Simulation summary

CuVCl2F (space group C2/m, No. 12), at a pressure of 4.5 GPa; optB88-vdW+U; maximum local spin moment: 2.644 μ_B
MgSiNSb (space group P3m1), -1% uniaxial strain along [0001]; SevenNet-0+D3(BJ) (machine-learned potential) (remark: doubtful: it relaxed to a cell whose proportions differ from the given one's by over 8%); minimum optical phonon frequency ω_min at the Γ point (imaginary modes negative): 96.63 cm⁻¹
FeCo2Ni (space group P4/mmm); EAM (force field) (remark: without LO-TO splitting); top zone-centre optical mode: 310 cm⁻¹
SrMg2P2 (space group P-3m1), on the lattice of SrMg2As2; HSE06@PBE; calculated smallest direct gap: 2.503 eV
CuAl (space group P-6m2, No. 187); PBE; heat of formation: -0.13 eV per atom; vs measured: CuAl (η2, C2/m): formation enthalpy -39.9 kJ/mol, or -0.207 eV/atom
cubic sodium antimonide; PBEsol; minimum optical phonon frequency ω_min at the Γ point (imaginary modes negative): 85.11 cm⁻¹
CuSb2GaSe5 (space group P3m1); PBE+D3(BJ); near-Fermi-level density of states (DOS, window half-width ≈ 0.2 eV): 0.205 states/eV per atom
Pd2BaPAs (space group P4/mmm, No. 123); LDA; calculated band gap: 0.00 eV
AuHO (space group Aem2, No. 39); r²SCAN+D3(BJ); volume per atom: 12.3 Å³/atom
hexagonal zinc telluride (space group P63mc, No. 186); GW (G₀W₀@PBE); calculated smallest direct gap: 2.276 eV; vs measured: ZnTe (P63mc): band gap 2.3 eV (nanostructure, micro-photoluminescence of single nanowires at room temperature)
In2CuAsS2 (space group I-4m2, No. 119); LAK (remark: doubtful: the gap is so narrow that the bands may be inverted); electron band mass: 0.07 mₑ
Zr2PbBaO6 (space group P4/mmm, No. 123), -1.5% [110] uniaxial strain; LDA; calculated band gap: 3.25 eV